Calculated properties

orthorhombic titanium iridium silicide (TiIrSi) [Pnma, no. 62] by PBEsol+DMFT -> largest lasting moment of a d shell in the paramagnet 0.170 μB, largest instantaneous moment of a d shell 1.604 μB, mass enhancement of the quasiparticles 1.144
Cu3TeS3F [R3m] by DFT-HSE06 -> energy of formation -0.49 eV per atom
cubic lithium zirconium rhodium silicide (LiZrRhSi) [F-43m, no. 216] by DFT-HSE06 -> elastic constant C44 106.6 GPa, Poisson's ratio (Hill average) 0.281, longitudinal speed of sound in a polycrystal 6.391 km/s, transverse speed of sound in a polycrystal 3.524 km/s, elastic Debye temperature 480.4 K
monoclinic ordered Ti0.5Zr0.5O2 [C2/m, no. 12], uniaxial strain ε = +3% along [001] by DFT-PBEsol (remark: doubtful) -> mean electron mass 3.54 electron masses
monoclinic Ge1 Ni6 Ru2 Si3 [Pm, no. 6], -1% (100) biaxial strain by DFT-PBEsol -> density of states within about 0.4 eV of the Fermi level 0.595 states/eV per atom, energy relative to the unstrained cell 1.928 meV/atom, mean in-plane stress, positive in tension -2.719 GPa
rhombohedral magnesium gallium bismuth oxide (Mg2GaBiO6) [R3, no. 146] by DFT-r2SCAN -> energy of formation -2.07 eV per atom
cubic Ti-V compound TiV15 [Pm-3m, no. 221] by PET-OMat-S (machine-learned potential) (remark: without LO-TO splitting) -> top optical phonon 252 cm⁻¹
hexagonal Hf-Cr-Sn compound Hf6CrSn2 [P-62m, no. 189], +3.6% (10-10) biaxial strain by DFT-PBEsol -> density of states within about 0.2 eV of the Fermi level 0.802 states/eV per atom, energy relative to the unstrained cell 20.34 meV/atom, mean in-plane stress, positive in tension 4.937 GPa
monoclinic iron titanium oxide (Fe2Ti3O8) [C2/m, no. 12] by DFT-PBEsol -> net moment 0.62 μB per atom
hexagonal magnesium selenide (MgSe2) [P6_3/mmc, no. 194] by MACE-MPA-0 (machine-learned potential) (remark: doubtful: it includes the strain energy of another functional's geometry) -> energy relative to the Pa-3 structure 492.9 meV/atom
tetragonal copper nitride (CuN3) [I4_1/amd, no. 141] by MS2 -> computed band gap 0.96 eV [measured: CuN3 (I41/a): band gap 4.17 eV]
rhombohedral Ga5 N2 P1 Sb2 [R3m, no. 160], pressure: 10 GPa by r2SCAN+D3(BJ) -> computed band gap 0.00 eV
TaRu [Imma] by RPA@r2SCAN -> energy of formation -0.26 eV per atom
hexagonal zirconium oxide (Zr3O) [P6_322, no. 182], pressure: 15 GPa by DFT-r2SCAN -> volume 16.4 Å³ per atom [measured: Zr3O (R-3c) at ambient pressure: volume 17.83 Å³/atom (diffraction)]
C4H12I4N2 [P-1], at 3 GPa by r2SCAN+rVV10 (remark: doubtful) -> mean electron mass 1.14 electron masses
triclinic Al2 C6 Cl10 N2 S4 [P-1, no. 2] by DFT (LDA) (remark: doubtful) -> hole mass (harmonic mean over directions) 2.575 m_e
trigonal Br6 Pb1 Sb1 Tl1 [P312, no. 149] by DFT-HSE06 -> computed band gap 2.95 eV
Fr2NiH4 [I4/mmm], on the lattice of Fr2PtH4 by DFT-PBEsol -> elastic constant C33 24.20 GPa, elastic constant C44 4.21 GPa, Poisson's ratio (Hill average) 0.305, longitudinal speed of sound in a polycrystal 1.805 km/s, transverse speed of sound in a polycrystal 0.955 km/s, elastic Debye temperature 109.8 K
cubic Nb-Mo-Ru-Co compound NbMoRuCo [F-43m, no. 216] by AM05 -> computed band gap 0.00 eV
FePdNi4 [C2/m] by DFT-PBEsol -> volume 11.3 Å³ per atom
Hf2ZrVN4 [Pmmm] by DFT-HSE06 (remark: without LO-TO splitting) -> top optical phonon 569 cm⁻¹
orthorhombic lead magnesium sulfide (Pb3MgS4) [Cmmm, no. 65] by DFT-r2SCAN -> volume 24.5 Å³ per atom
tetragonal Zr-Cd compound ZrCd2 [I4_1/amd, no. 141] by PET-OMat-S (machine-learned potential) (remark: without LO-TO splitting) -> top optical phonon 186 cm⁻¹
rhombohedral Ag2 I6 Te1 [R-3, no. 148] by rVV10 -> hole mass (harmonic mean over directions) 0.900 m_e, shear modulus (Hill average) 8.17 GPa, Young's modulus (Hill average) 21.74 GPa, elastic constant C11 36.49 GPa, elastic constant C12 17.47 GPa
C34H28N4 [C2/m] by HSE06+D3(BJ) -> computed smallest direct gap 1.659 eV
BaCuO2 [Cmmm], +1.6% uniaxial strain along [010] by DFT-r2SCAN -> lattice constant a 5.649 Å, lattice constant b 11.76 Å, lattice constant c 3.708 Å, density 6.281 g/cm³, mean distance to the nearest neighbour 2.158 Å, shortest distance from Ba to its first shell of neighbours 2.688 Å
triclinic Ag2 Al1 Ga1 S6 Zn2 [P1, no. 1] by DFT-PBEsol (remark: doubtful) -> mean electronic relative permittivity 6.671, long-wavelength refractive index (mean over directions) 2.583
tetragonal strontium nickel phosphide (SrNi2P2) [I4/mmm, no. 139] by rMS-RPBEl -> energy of formation -0.73 eV per atom
trigonal scandium indium telluride (ScInTe2) [P-3m1, no. 164] by WC -> volume 30.2 Å³ per atom
orthorhombic C5H3I2N [Fmm2, no. 42] by rVV10 -> computed band gap 2.62 eV
rhombohedral As1 La4 Se3 [R-3m, no. 166] by DFT-r2SCAN -> volume 28.7 Å³ per atom
orthorhombic titanium niobium boride (Ti2NbB4) [Immm, no. 71] by DFT-r2SCAN -> energy of formation -0.95 eV per atom